Computed values

GGA-PBE gives Mg6S3SeTe2 [P3m1] a volume of 27.2 Å³ per atom.

In experiments on AlN (P63mc), the volume is 10.43 Å³/atom (diffraction). r²SCAN gives AlN [P63/mmc] a volume of 8.4 Å³ per atom.

GGA-PBE gives Sc6AlInN8 [P2/m] a volume of 11.4 Å³ per atom.

Experimentally, Pd (Fm-3m) has a volume of 14.75 Å³/atom (diffraction). GFN1-xTB (tight binding) gives hexagonal close-packed Pd a volume of 15.9 Å³ per atom.

GGA-PBE predicts that NiAuSi4 [P4/mmm] (at 3 GPa) has a volume of 15.5 Å³ per atom.

GFN1-xTB (tight binding) gives Ga₆P₅As [Pmm2] (+0.8% (100) biaxial strain) a volume of 23.0 Å³ per atom.

PET-MAD-S 1.6 (machine-learned potential) gives AlGa₅As₆ [Cm] a volume of 22.8 Å³ per atom.

GGA-PBEsol predicts that GaAlB2N4 [Cm] (+2.4% biaxial strain in the (001) plane) has a volume of 8.6 Å³ per atom.